Calculated properties

formula  space group  case  measured  theory  remark  result
Y5Zn2Bi  I4/mcm  -  -  WC  -  density of states within about 0.4 eV of the Fermi energy 0.990 states/eV per atom
Ba4Sb3  I-43d  neutral Sb(i) defect, 28-atom cell  -  rSCAN  -  density of states within about 0.4 eV of the Fermi energy 0.465 states/eV per atom
wurtzite MgSe  -  Sn(Se) defect, 1 in 24  -  PBEsol+D3  -  net magnetic moment of the simulation cell (spin only) 2 μB; maximum local spin moment 1.045 μB
CaZnO2  Pnma  neutral Va(Ca) defect, 32-atom cell  -  DFT-PBEsol  doubtful: the moment doesn't fit the electron count, so bands are partly filled on this k-mesh  net magnetic moment of the simulation cell (spin only) 0.751 μB; maximum local spin moment 0.113 μB
ZrSSe  Pmn21  2D slab, 3 layers  -  r²SCAN+D3(BJ)  doubtful  VBM depth below vacuum 6.18 eV
La3In2  Immm  -  -  DFT-r2SCAN  -  density of states within about 0.4 eV of the Fermi energy 0.797 states/eV per atom
Ba2LaRuO6  R-3  -  Ba2LaRuO6 (P-1): ordered moment 1.96 μB (powder, for Ru, neutron diffraction)  DFT-HSE06  not the ground state  computed largest E_g near the Fermi energy 2.253 eV; computed E_LUMO − E_HOMO 2.253 eV; maximum local spin moment 2.200 μB
LaHfSbO6  P312  (11-20) surface plane, 8.1 Å film  -  HSEsol  -  VBM depth below vacuum 7.78 eV
BaPdGa  P213  (110) surface plane, 9.6 Å film  -  vdW-DF3-opt2  doubtful: it includes the strain energy of another functional's geometry  surface energy per unit area 0.75 J m-2
MgTaRh2  P4/mmm  W(Ta) defect, 1 in 8  -  AM05  doubtful: it includes the strain energy of another functional's geometry  substitution energy 0.51 eV
Ti5Ru3  P4/mmm  (110) surface plane, 6.5 Å film  -  SOGGA  -  density of states within about 0.2 eV of the Fermi energy 0.878 states/eV per atom
ZrCo2Ni4  I4/mmm  (101) surface, 3.7 Å film  -  DFT-HSE06  -  computed E_gap 0.00 eV
Ni3Cu  R-3m  (11-20) surface plane, 7.4 Å film  -  BEEF-vdW  -  density of states within about 0.2 eV of the Fermi energy 1.340 states/eV per atom; near-E_F spin polarization -78.05 %; maximum local spin moment 0.746 μB
TaNb2Mn3  P4/mmm  -  -  DFT-HSE06  doubtful: it includes the strain energy of another functional's geometry  ΔH_f 0.47 eV atom⁻¹
Zr3PdZn2  P4/mmm  neutral Zr-on-Zn antisite, 24-atom cell  -  DFT-r2SCAN  -  mean outward NN displacement Δr around the defect 0.047 Å; largest displacement magnitude among host-lattice atoms 0.152 Å
BSeS  P-1  As(Se) defect, 1 in 12  -  r²SCAN+D3(BJ)  -  substitution energy 1.03 eV
InHBr  C2/m  (001) surface plane, 17.9 Å film  -  DFT-HSE06  -  EA 2.69 eV
Zr2Pt3NiSi4  P-4m2  -  -  r²SCAN+rVV10  -  density of states within about 0.4 eV of the Fermi energy 0.348 states/eV per atom
rock-salt ScS  Fm-3m  F(S) defect, 1 in 16  -  PET-MAD-S 1.6 (machine-learned potential)  -  substitution energy -0.24 eV
CsBrF6  R-3m  -  CsBrF6 (R-3): volume 17.48 Å³/atom (diffraction)  DFT-HSE06  -  volume 19.4 A^3/atom
TaCo8  I4/mmm  -  -  PBEsol+DMFT  -  largest local d moment surviving at long times in the paramagnet 0.581 μB; largest unscreened (instantaneous) d-shell local moment 1.559 μB; mass enhancement factor 1.951
Pt2Cu13  P-1  (100) surface plane, 10.6 Å film  -  HISS  -  work function φ 4.41 eV
Sn4PtS8Se2  Cm  2D slab, 2 layers  -  r²SCAN+D3(BJ)  -  mean nearest-neighbour (NN) spacing 2.524 Å; thickness t measured between outermost atomic centres 9.322 Å; mean interlayer distance 5.977 Å
CoPtNi2Si5  P3m1  -  -  MACE-MPA-0 (machine-learned potential)  -  G_VRH 40.11 GPa; Young's modulus (Voigt–Reuss–Hill average) 111.1 GPa; elastic stiffness constant C11 221.1 GPa; elastic stiffness constant C12 150.0 GPa; elastic stiffness constant C13 124.8 GPa; elastic stiffness constant C33 211.2 GPa